Calculated properties

r²SCAN predicts that NiGaGe (nickel gallium germanide) (R-3m) has a nearest neighbours (Ni–Ge) of 2.40 Å and a nearest neighbours (Ni–Ga) of 2.46 Å.

r2SCAN+rVV10 gives CsAgBeCl₄ (cesium silver beryllium chloride) (P2₁/m) an electron mass (at 4° from a) of 0.45 m_e, an electron mass (along b) of 0.49 m_e and an electron mass (at 4° from the normal to the ab plane) of 0.83 m_e.

HSE06 predicts that NiGa₂S₄ (nickel gallium sulfide) (P-3m1) has a calculated least direct gap of 2.09 eV. In experiments on it, the smallest direct gap is 1.71 eV (0 K, direct absorption edge against temperature).

r²SCAN gives the 193Ir nuclear gamma resonance (NGR) spectrum of ZrRu₂IrB (zirconium ruthenium iridium boride) (P4/mmm) an isomer shift against Ir metal (Ir) of 0.43 mm/s.